compound	space group	system	functional	remark	result	experimental value
Pb5Se3Te2	#71	neutral vacant Pb site (site 1 of 3), 30-site supercell	r²SCAN	-	average outward displacement of the defect's nearest neighbors 0.062 Å; largest host-atom relaxation distance 0.163 Å	-
Hf2N	#164	-	HSE06	-	calculated band gap 0.0 eV	-
YRu2GeSi	#107	(100) slab, 8.3 Å thick film	PBEsol	-	average DOS within approximately ±0.2 eV of the Fermi level 0.803 states/eV per atom	-
cubic perovskite SrSiO3	-	Lu on the Sr site, site fraction 1/8	HSE06	doubtful: the moment doesn't fit the electron count, so bands are partly filled on this k-mesh	calculated largest energy gap near the Fermi level 4.264 eV; calculated E_LUMO − E_HOMO 0.000 eV; net magnetic moment of the simulation cell (spin only) 0.750 μB; largest local spin magnetic moment μ_spin 0.059 μB	-
Cd6SSe2Te3	P-4m2	neutral Se vacancy, 24-atom cell, from the pure elements	AM05	doubtful: it includes the strain energy of another functional's geometry	formation energy 2.4 eV	-
Sb4SeTe5	#160	-	PET-MAD-S 1.6+D3(BJ) (machine-learned potential)	-	c44 23.71 GPa; Poisson's ratio (Voigt–Reuss–Hill average) 0.257	-
V2CGe	#160	neutral vacant vanadium site (site 1 of 2), supercell size: 28 atoms, reference: pure elements	MACE-MPA-0 (machine-learned potential)	-	formation energy 3.3 eV	-
Mg3La4Co2	#10	-	HSE03	-	average DOS within approximately ±0.2 eV of the Fermi level 0.849 states/eV per atom	-
Ti4Mo2CoNi	#139	-	rev-vdW-DF2	-	cell volume per atom 14 A^3/atom	-
CsScS2	P63/mmc	(11-20) surface, 5.7 Å film	HSE06	-	γ_surf 0.5 J m-2	-
K2Te5	C2/m	neutral Te vacancy (4-fold site), 28-atom cell, K-rich	PET-OMat-S (machine-learned potential)	-	formation energy 0.3 eV	-
Y5Ge3	Fmmm	As substituting for Ge (9-fold site), 1 in 12	PET-OMat-S (machine-learned potential)	-	ΔE_sub -0.8 eV	-
Y3Sc5N8	Cm	S substituting for N (site 4 of 8), 1 in 16	PBEsol	-	ΔE_sub 0.5 eV	-
Sr2In3GaS8	#16	-	vdW-DF3-opt1	doubtful: it includes the strain energy of another functional's geometry	enthalpy of formation -1.2 eV/atom	-
Sn2BiSbSe6	#146	-	HSE06+D3(BJ)	doubtful: it includes the strain energy of another functional's geometry	energy of mixing ΔE_mix (reference states: SnBiSe3 and SnSbSe3, both in space group R-3) 1.578 meV per atom	-
tetradymite-type Bi2Te2Se	-	Hf on the Bi site, site fraction 1/14	HSE06+D3(BJ)	doubtful: the k-mesh, or the interpolation on it, may be too coarse	calculated largest energy gap near the Fermi level 0.947 eV	undoped Bi2Te2Se (kawazulite, rhombohedral tetradymite-type, R-3m): band gap 0.3 eV (single crystal, 295 K, infrared reflectance with Kramers-Kronig analysis)
Y6CSe3S2	#12	(010) slab, 11.6 Å thick film	LDA	-	average DOS within approximately ±0.2 eV of the Fermi level 0.595 states/eV per atom	-
TiTaRu2	#65	Hf on the Ti site (site 2 of 2), site fraction 1/6	PBEsol+DMFT	-	max. long-lived d moment (PM state) 0.120 μB; largest instantaneous d-shell magnetic moment 1.565 μB	-
Pt8In2P	Cmmm	Ga substituting for In, 1 in 6	vdW-DF2	-	average DOS within approximately ±0.4 eV of the Fermi level 0.467 states/eV per atom	-
ZnSn4	Ccce	-	PBEsol	-	cell volume per atom 25 A^3/atom	-
Hf2Zr3TiN6	C2/m	-	PBEsol+DMFT	-	max. long-lived d moment (PM state) 0.152 μB; largest instantaneous d-shell magnetic moment 1.431 μB	-
Y4AgAl3	-	thin film exposing the (110) face, approximately 10 Å thick, with In on the outermost Al sites	HISS	-	average DOS within approximately ±0.2 eV of the Fermi level 0.524 states/eV per atom	-
Cd6HgSeTe6	#160	Br on the Te site (site 4 of 6), site fraction 1/18	PBEsol	-	calculated E_LUMO − E_HOMO 0.000 eV	-
La2Ni4GaSi3	P-4m2	neutral Ni vacancy (site 3 of 3), 30-atom cell	TM	-	average DOS within approximately ±0.4 eV of the Fermi level 0.706 states/eV per atom	-